Simulation summary

tetragonal Sr<sub>2</sub>Ir<sub>4</sub>InGe<sub>3</sub> [No. 115], same cell size and shape as Ca<sub>2</sub>Ir<sub>4</sub>InGe<sub>3</sub>
functional: DFT-r2SCAN
calculated band gap: 0.00 eV

HfS3 [P21/m], +3% uniaxial strain along [100]
functional: HSE06+D3
calculated band gap: 1.88 eV
measured: unstrained HfS3 (P21/m): band gap 1.95 eV

tetragonal Sr<sub>6</sub>AgIn [No. 139], -0.75% axial strain in the [110] direction
functional: DFT-r2SCAN
calculated band gap: 0.00 eV

tetragonal lithium aluminate [No. 122], I-42d ordering
functional: DFT-r2SCAN
calculated band gap: 5.96 eV

Sr3Bi2O4Te2 [R-3m]
functional: HSE06+D3(BJ)
calculated band gap: 1.29 eV

L12 Pt<sub>3</sub>In [No. 221], -0.8% axial strain in the [110] direction
functional: DFT-HSE06
calculated band gap: 0.00 eV
measured: unstrained Pt3In (Cu3Au type, Pm-3m): band gap 0 eV (a metal, no gap)

tetragonal Ag<sub>2</sub>AlH<sub>5</sub> [No. 123]
functional: DFT-HSE06
calculated band gap: 0.43 eV

trigonal TaNbS<sub>2</sub>Te<sub>2</sub> [No. 156]
functional: r2SCAN-L
calculated band gap: 0.00 eV

perovskite SrBiO<sub>3</sub>
functional: DFT-r2SCAN
calculated band gap: 0.68 eV

monoclinic CdPb<sub>4</sub>Se<sub>3</sub>Te<sub>2</sub> [No. 8]
functional: r2SCAN+rVV10
calculated band gap: 0.72 eV

rhombohedral BaCaScNbO<sub>6</sub> [No. 146], same cell size and shape as BaSrScNbO<sub>6</sub>
functional: SOGGA
calculated band gap: 3.05 eV

In5PAs4 [I4/mmm]
functional: DFT-HSE06
calculated band gap: 0.00 eV

cubic TiCoBi [No. 216], same cell size and shape as TiCoSb
functional: DFT (LDA)
calculated band gap: 1.02 eV

monoclinic Ga<sub>3</sub>AsSeS<sub>2</sub> [No. 8]
functional: DFT-HSE06
calculated band gap: 0.59 eV

RbIBr6 [P-1]
functional: MGGAC
calculated band gap: 2.51 eV

tetragonal BaSrSnS<sub>4</sub> [No. 107]
functional: DFT (LDA)
calculated band gap: 0.25 eV

monoclinic C<sub>4</sub>H<sub>7</sub>N<sub>3</sub>S<sub>2</sub> [No. 14]
functional: HSE06+D3
remark: doubtful: the cells may differ in a second way, such as a distortion that only some of them made, so their differences needn't come from the stated change
calculated band gap: 2.65 eV

tetragonal Co<sub>4</sub>PtNi<sub>4</sub> [No. 139], +1.2% axial strain in the [100] direction
functional: DFT-r2SCAN
calculated band gap: 0.00 eV

Hf3TaS2Te5Se [Pm], +1.5% biaxial strain in the (010) plane
functional: r2SCAN+D3(BJ)
calculated band gap: 0.00 eV

NbW2Mo8 [C2/m], -1.6% biaxial strain in the (010) plane
functional: r2SCAN+SOC
calculated band gap: 0.00 eV

α-silver gallium oxide [No. 166]
functional: DFT-HSE06
calculated band gap: 2.03 eV
measured: band gap 2.5 eV (3-layer polytype, powder, diffuse reflectance)

tetragonal CoPt<sub>4</sub>Ni<sub>2</sub>Cu [No. 99]
functional: DFT-HSE06
calculated band gap: 0.00 eV

trigonal diiron nitride [No. 162]
functional: DFT-HSE06
calculated band gap: 0.00 eV

cubic copper(I) tetracyanoborate [No. 215]
functional: DFT-HSE06
calculated band gap: 4.81 eV